DFT-HSE06 gives MgRu2ZnGa2 [P-3m1] an electronic density of states near the Fermi level (within about 0.2 eV) of 0.336 states/eV per atom, a G$_{VRH}$ of 44.60 GPa, a Hill Young's modulus E$_{H}$ of 121.6 GPa, an elastic constant C$_{11}$ of 280.5 GPa, an elastic constant C$_{12}$ of 122.8 GPa and an elastic constant C$_{13}$ of 70.57 GPa. PET-OMat-S (machine-learned potential) gives MoRu$_{2}$Ni$_{2}$ [No. 107] (+4.5% shear strain between [001] and [110]) a total energy per atom referenced to zero strain of 13.11 meV/atom and a shear stress σ$_{s}$ of 7.148 GPa. r2SCAN+SOC predicts that AlGaB$_{2}$Sb$_{3}$As [No. 6] has a formation enthalpy of 0.12 eV/atom. GW (G0W0 from HSE06) gives NaInZrF$_{6}$ [No. 149] a calculated E$_{gap}$ of 7.67 eV. DFT (LDA) gives BeZn$_{2}$S$_{3}$ [No. 44] a hole effective mass (harmonic mean over directions) of 0.442 m₀, a G$_{VRH}$ of 45.38 GPa, a Hill Young's modulus E$_{H}$ of 116.7 GPa, a Poisson's ratio from the Hill-averaged bulk and shear moduli of 0.286 and a polycrystalline longitudinal sound velocity of 6.252 km s⁻¹. sX-LDA gives ordered Hf$_{0.25}$Zr$_{0.75}$O$_{2}$ [No. 121] (remark: doubtful: it includes the strain energy of another functional's geometry) a mixing enthalpy with respect to P42/nmc HfO$_{2}$ and P42/nmc ZrO$_{2}$ of 0.769 meV/atom. DFT-r2SCAN gives Sc4CS3 [I4/mmm] an electronic density of states near the Fermi level (within about 0.2 eV) of 0.361 states/eV per atom. N12-SX predicts that ordered Cs$_{0.4}$Li$_{0.6}$I [No. 12] (at 2 GPa) has a calculated lowest direct bandgap of 5.059 eV. HISS+SOC predicts that ordered Mg$_{0.4}$Hg$_{0.4}$Zn$_{0.2}$S [No. 160] (on the lattice of Cd2Hg2ZnS5) has a calculated E$_{gap}$ of 1.83 eV. DFT-r2SCAN predicts that MoCdInF$_{6}$ [No. 149] (remark: without LO-TO splitting) has an ω$_{max}$(Γ) of 483 cm-1. PET-MAD-S 1.6 (machine-learned potential) gives ScAu$_{3}$Al$_{2}$ [No. 123] a frequency of the lowest Γ-point optical mode (negative values denote imaginary frequencies) of 35.50 cm-1. rigid-ion Morse (force field) gives thortveitite-type scandium pyrogermanate (+1.5% biaxial strain in the (100) plane, other dimensions held) a total energy per atom referenced to zero strain of 6.497 meV/atom and an average in-plane stress (tensile positive) of 5.310 GPa. DFT-r2SCAN predicts that magnesium metagermanate [No. 155] (remark: without LO-TO splitting) has an ω$_{max}$(Γ) of 733 cm-1. When MgGeO3 (R-3) is measured, the highest zone-centre phonon is 722 cm⁻¹ (powder, Raman and infrared spectroscopy). DFT-PBEsol predicts that ordered Sn$_{0.5}$Ge$_{0.5}$O$_{2}$ [No. 113] (remark: without LO-TO splitting) has an ω$_{max}$(Γ) of 781 cm-1. DFT-r2SCAN gives Hf$_{3}$VP$_{4}$ [No. 156] a formation enthalpy of -1.26 eV/atom. DFT-PBEsol predicts that ScCN2F [Cmcm] has an average volume per atom of 10.3 Å³/atom.